BLYP predicts that Mg4SSe2Te (Cm) has a volume of 28.4 Å³/atom.

DFT (PBE) predicts that ZrSiGe2S8 (Immm) has a volume of 20.5 Å³/atom.

PET-OMat-S (machine-learned potential) predicts that MnPtP (F-43m) has a volume of 16.7 Å³/atom.

GFN1-xTB (tight binding) gives rock salt NV a volume of 8.3 Å³/atom. Measurements on NV (Fm-3m) find a volume of 8.82 Å³/atom (293 K, diffraction).

PET-MAD-S 1.6 (machine-learned potential) gives Sr2IrO4 (I4/mmm) (at 4.5 GPa) a volume of 13.4 Å³/atom. In experiments on Sr2IrO4 (I41/acd) at ambient pressure, the volume is 13.89 Å³/atom (diffraction).

vdW-DF2 predicts that AgAu3Pd2 (C2/m) (biaxially strained by -0.5% in the (001) plane) has a volume of 19.4 Å³/atom.

DFT (PBE) predicts that Ag3Bi2S6Sb (P-3m1) (under an applied pressure of 1.5 GPa) has a volume of 21.7 Å³/atom.

r2SCAN meta-GGA predicts that NbO4W (I-4m2) (biaxially strained by +2.4% in the (001) plane) has a volume of 11.8 Å³/atom.

PET-OMAD-S (machine-learned potential) gives Ga2AlP2As (P3m1) (-1.2% biaxial strain in the (0001) plane) a volume of 20.7 Å³/atom.

DFT (PBEsol) predicts that ordered Ti0.5Hf0.5O2 (F-43m) (biaxially strained by -0.5% in the (001) plane) has a volume of 26.7 Å³/atom.

MEAM (force field) gives rock-salt TiN (Fm-3m) (+1% biaxial strain in the (001) plane) a volume of 9.7 Å³/atom. In the lab, unstrained TiN (Fm-3m) shows a volume of 9.49 Å³/atom (diffraction).

DFT (PBE) predicts that ordered ZnSe0.5Te0.5 (R3m) has a volume of 26.5 Å³/atom.

PBE+D3(BJ) gives Hg3NaO2 (Pmma) a volume of 19.6 Å³/atom.

rev-vdW-DF2 gives AlGe2SbSe5 (P3m1) (under an applied pressure of 1 GPa) a volume of 22.9 Å³/atom.

DFT-LDA gives Li2O (Pn-3m) a volume of 11.3 Å³/atom. Measurements on Li2O (Fm-3m) find a volume of 8.22 Å³/atom (diffraction).

PET-OMAD-S (machine-learned potential) predicts that GaN (P63/mmc) (started as NiAs type) has a volume of 9.6 Å³/atom. When GaN (P63mc) is measured, the volume is 11.52 Å³/atom (diffraction).

MACE-MPA-0 (machine-learned potential) gives HfO6Pb2Sn (P4/mmm) a volume of 14.1 Å³/atom.

DFT (PBE) predicts that ordered Sc0.5In0.5N (P4/mmm) has a volume of 12.5 Å³/atom.

PET-MAD-S 1.6 (machine-learned potential) predicts that NaSr2SiBr (P4mm) has a volume of 42.9 Å³/atom.

MACE-MPA-0 (machine-learned potential) gives Ca3O9SnTi2 (P4/mmm) a volume of 12.3 Å³/atom.

r2SCAN meta-GGA gives CaLaO6Ti2 (Fm-3m) (under an applied pressure of 6 GPa) a volume of 11.5 Å³/atom.

DFT-LDA predicts that Sn5SiGe6 (P3m1) has a volume of 26.1 Å³/atom.

DFT (PBE) gives Ca2Ge3H2Zn (Pm) (biaxially strained by +1.6% in the (100) plane) a volume of 18.2 Å³/atom.

PBE+U predicts that low-temperature orthorhombic La2NiO4 has a volume of 13.9 Å³/atom. In experiments on it, the volume is 13.44 Å³/atom (diffraction).

DFT (PBEsol) predicts that RhCuAl2 (P4/mmm) (+2% biaxial strain in the (001) plane) has a volume of 13.3 Å³/atom.

WC gives Pd a volume of 14.6 Å³/atom. As measured, it has a volume of 14.71 Å³/atom (diffraction).

MACE-MPA-0 (machine-learned potential) gives GaInSe3 (I4/mcm) (remark: doubtful: it relaxed to a cell whose proportions differ from the given one's by over 8%) a volume of 24.1 Å³/atom.

CHGNet 0.3.0 (machine-learned potential) gives Ag a volume of 18.0 Å³/atom. When Ag (Fm-3m) is measured, the volume is 16.87 Å³/atom (diffraction).

PET-OMat-S (machine-learned potential) predicts that AlInN5Y3 (Cm) has a volume of 13.6 Å³/atom.

PBE+D3(BJ) predicts that NbSSe (R3m) has a volume of 19.8 Å³/atom.

r2SCAN meta-GGA predicts that AgAl2Cu (Pmm2) (under uniaxial strain of +3% in the [001] direction) has a volume of 15.0 Å³/atom.

DFT (PBE) predicts that CrB-type BV (biaxially strained by +1.5% in the (001) plane) has a volume of 9.3 Å³/atom. As measured, unstrained BV (Cmcm) has a volume of 9.43 Å³/atom (diffraction).